{"compound": "SrPd2Sn2", "space_group": "P4/nmm", "method": "HISS", "theoretical electronic band gap [eV]": 0.0}
{"compound": "In5GaAs4Sb2", "space_group": "P3m1", "method": "PBEsol", "remark": "without LO-TO splitting", "highest phonon wavenumber at q = 0 (without LO–TO splitting) [1/cm]": 243}
{"compound": "InMoO4", "space_group": "Cmmm, no. 65", "method": "LDA", "total magnetic moment per atom [μ_B/atom]": 0.2}
{"compound": "Ga4NP2As", "space_group": "P3m1, no. 156", "system": "P3m1-type order, 20% pairs of dissimilar atoms", "method": "r2SCAN", "average DOS within approximately ±0.4 eV of the Fermi level [states/eV per atom]": 0.050}
{"compound": "GaCs2H4F", "space_group": "P4/mmm, no. 123", "method": "PBEsol", "E_f [eV/atom]": -0.7}
{"compound": "MnB", "space_group": "I4_1/amd, no. 141", "expt.": "MnB (Pnma): saturation moment per atom = 0.96 μB (extrapolated to 0 K)", "method": "HSE06", "total magnetic moment per atom [μ_B/atom]": 1.4}
{"compound": "Mo5Cr2", "space_group": "C2/m, no. 12", "method": "PBEsol", "atomic volume [A^3/atom]": 14}
{"compound": "FeNi", "space_group": "P4_2/mmc, no. 131", "system": "starting from the P42/mmc structure", "expt.": "Fe0.5Ni0.5 (alloy, Fm-3m): saturation moment per atom = 1.65 μB (magnetisation)", "method": "HSE06", "total magnetic moment per atom [μ_B/atom]": 1.8}